Simulation summary

TlAlO2 (space group Pna21); r2SCAN; volume 15.1 Å³/atom [experiment: TlAlO2 (R-3m): volume 14.90 Å³/atom (diffraction)]
PtMg2 (space group Pnma); r2SCAN; volume 18.0 Å³/atom
In3Pt3La3H2 (space group P-62m); r2SCAN; volume 20.2 Å³/atom
InGeBO5 (space group C2/c); r2SCAN; volume 9.4 Å³/atom
Al3Ir3La2 (space group P4/nmm); r2SCAN; volume 19.8 Å³/atom
GaLa3 (space group Pm-3m); PBE; volume 30.2 Å³/atom
HgNaF3 (space group Pnma); r2SCAN; volume 14.8 Å³/atom
FeOCl (space group Pmmn); r2SCAN+rVV10; volume 16.1 Å³/atom [experiment: volume 16.47 Å³/atom (diffraction)]